Formula & Symmetry & Case & Method & Remark & Result & lab value \\
\hline
Sc8Co4SnSb3 & Cm & - & PBEsol & - & E$_{f}$ -0.6 eV/atom & - \\
CsAg2AuS2 & C2/c & on the lattice of RbAg2AuS2 & r2SCAN & - & nearest-neighbor distance averaged over all atoms 2.557 Å; average distance from the Cs site to its 18 nearest neighbors 3.926 Å & - \\
C4H4FN3O & P21/c & - & rVV10 & - & electron effective mass 3.61 m_0 & - \\
C4H4O2 & P-1 & at 1 GPa & GLLB-SC & - & calculated smallest direct gap 6.129 eV & - \\
CaTiSeO6 & P312 & on the lattice of CaGeSeO6 & HSE06 & - & calculated smallest direct gap 4.265 eV & - \\
BiVSe4 & C2/m & - & BEEF-vdW & doubtful: it includes the strain energy of another functional's geometry & E$_{f}$ -0.3 eV/atom & - \\
SrHfO$_{3}$ (strontium hafnate) & Cmcm & +2% uniaxial strain along [100] & mBEEF & - & calculated smallest direct gap 3.976 eV & SrHfO3 (Pnma): band gap 6.1 eV (film, spectroscopic ellipsometry) \\
Cu$_{2}$GeHgSe$_{2}$Te$_{2}$ & Amm2 & - & r2SCAN & - & d$_{max}$ from Cu to its first coordination shell 2.571 Å & - \\
AuNi$_{3}$ & P6$_{3}$/mmc & - & r2SCAN & - & E$_{f}$ 0.1 eV/atom & - \\
CHf$_{2}$N & C2/m & at 4.5 GPa & N12 & - & reflectivity R(λ = 589 nm) 37.69 %; 589 nm refractive index 1.194; extinction coefficient at 589 nm 1.688; 193 nm refractive index 2.557; extinction coefficient at 193 nm 1.931 & - \\
D1a Ni$_{4}$W & - & - & PBEsol & - & DOS within ~0.2 eV of E$_{F}$ 0.922 states/eV per atom & - \\
Au$_{5}$Mo & P2/m & +1.6% biaxial strain in the (001) plane & HSE06 & - & calculated energy band gap 0.0 eV & - \\
Mg$_{2}$Se$_{4}$SnZn & Pmm2 & - & PBEsol & - & DOS within ~0.2 eV of E$_{F}$ 0.138 states/eV per atom & - \\
P$_{5}$SbSr$_{6}$ & P31m & on the lattice of Ca6SbP5 & PBEsol & doubtful: the gap is so narrow that the bands may be inverted & hole conductivity effective mass (directional harmonic mean) 0.475 m_0 & - \\
ZrIr2Au & P4/mmm & +2% uniaxial strain along [001], other dimensions held & PBEsol & - & DOS within ~0.2 eV of E$_{F}$ 0.779 states/eV per atom; avg. Fermi velocity v$_{F}$ 3.304 10⁵ m/s; E(ε) − E(0) 6.739 meV/atom; σ (uniaxial, tension positive) 6.993 GPa & - \\
C$_{2}$Nb$_{3}$P$_{2}$Sc & P3m1 & -0.5% uniaxial strain along [1-100] & PET-OMAD-S (machine-learned potential) & - & average volume per atom 14 Å3/atom & - \\
HgSc2Zr & P4/mmm & - & r2SCAN & - & average volume per atom 23 Å3/atom & - \\
Zr4HfTaMo2C8 & C2/m & -1% biaxial strain in the (001) plane & r2SCAN & - & a 11.08 Å; b-axis length 6.390 Å; length of lattice vector c 6.477 Å; mass density 8.926 g/cm³; nearest-neighbor distance averaged over all atoms 2.250 Å; minimum first-shell coordination distance d$_{min}$ of Zr 2.291 Å & - \\
CoNi2Ge & P4/mmm & - & r2SCAN+rVV10 & doubtful & lowest optical-branch frequency at the BZ center (negative for an imaginary mode) 164.2 1/cm & - \\
ordered In$_{0.4}$Al$_{0.6}$N & C2/m & - & TM & - & hole conductivity effective mass (directional harmonic mean) 0.593 m_0 & - \\
GaPO$_{4}$ (gallium phosphate) & P6$_{2}$22 & - & HSE06 & - & average volume per atom 15 Å3/atom & GaPO4 (P3121): volume 12.74 Å³/atom (293 K, diffraction) \\
MgN$_{2}$Ti & I4$_{1}$/amd & - & r2SCAN & - & a 4.239 Å; length of lattice vector c 8.629 Å; mass density 4.292 g/cm³; nearest-neighbor distance averaged over all atoms 2.071 Å & - \\
Ti2Ru3IrCo2 & Pmm2 & - & r2SCAN & - & magnetic moment 0.5 μB/atom & - \\
N$_{8}$Sn$_{5}$Zr & R$\bar{3}$m & - & AM05 & - & average volume per atom 13 Å3/atom & - \\